Computed values

| crystal | symmetry | case | theory | result | experimental value |
|---|---|---|---|---|---|
| Pd2CuAu | P3m1 | - | PET-OMat-S (machine-learned potential) | formation energy from the elements -0.05 eV per atom | - |
| SrAlSi | P-6m2 | - | PET-MAD-S 1.6 (machine-learned potential) | formation energy from the elements -0.48 eV per atom | - |
| L10 NiCu | - | - | GGA-PBE | c-axis resistivity–mean free path product 9.319 10⁻¹⁶ Ω m² | - |
| NbIr3 | Pm-3m | - | GGA-PBE | V/N 15.0 Å³ per atom | volume = 14.75 Å³/atom (diffraction) |
| hexagonal magnesium diboride | - | uniaxial strain ∥ [11-20]: -1.5% | PET-OMat-S (machine-learned potential) | E_strain 2.908 meV per atom; axial stress under uniaxial loading (tensile positive) -6.342 GPa | - |
| HfTi2C3 | P-3m1 | - | r²SCAN | lowest optical phonon frequency at Γ (imaginary shown as negative) 160.5 cm-1 | - |
| rock salt hafnium(IV) carbide | Fm-3m | under 16 GPa | GGA-PBEsol | dimensionless electron–phonon coupling λ_el-ph 0.155; electronic mean free path ℓ at 300 K 29.85 nm | - |
| Hf3MoN4 | P-6m2 | - | PBE+SOC | density of states within about 0.2 eV of the Fermi energy 0.522 states/eV per atom | - |
| Ga2AlNAs2 | I-4m2 | - | r²SCAN | CBM effective mass 0.07 m₀ | - |
| Ga3Ni2 | P-3m1 | - | GGA-PBE | formation energy from the elements -0.41 eV per atom | - |
| NbAs (niobium monoarsenide) | P63/mmc | - | GGA-PBEsol | ρ_calc 8.046 g/cm^3; avg. NN distance r_NN 2.619 Å; unit-cell edge length a 3.389 Å; lattice parameter c 6.966 Å; mean distance d_avg of the 6 nearest atoms from the As site 2.619 Å | NbAs (tetragonal, I41md): density = 7.93 g/cm³ |
| SrZnSbF | P4/nmm | - | GGA-PBEsol | stiffness matrix element C44 3.45 GPa; ν_H 0.393 | - |
| hexagonal close-packed technetium | - | - | GGA-PBEsol | V/N 14.0 Å³ per atom | volume = 14.30 Å³/atom (diffraction) |
| ordered MgSe0.5S0.5 | P4/mmm | - | GGA-PBEsol | Voigt–Reuss–Hill shear modulus 49.10 GPa; polycrystalline Young's modulus (Hill) 119.8 GPa; highest Γ-point phonon frequency of the simulation cell 264.9 cm-1; mixing enthalpy with respect to Fm-3m MgS and Fm-3m MgSe 21.89 meV per atom; ν_H 0.221; polycrystalline longitudinal elastic wave velocity v_l 6.234 km s⁻¹ | - |
| VW | Pm-3m | - | GGA-PBEsol | density of states within about 0.4 eV of the Fermi energy 0.762 states/eV per atom; highest Γ-point phonon frequency of the simulation cell 293.4 cm-1; ΔE_mix vs. Im-3m V and Im-3m W -81.94 meV per atom | - |
| InAlN2 | R-3m | +1% biaxial strain in the (0001) plane | GGA-PBEsol | V/N 10.6 Å³ per atom | - |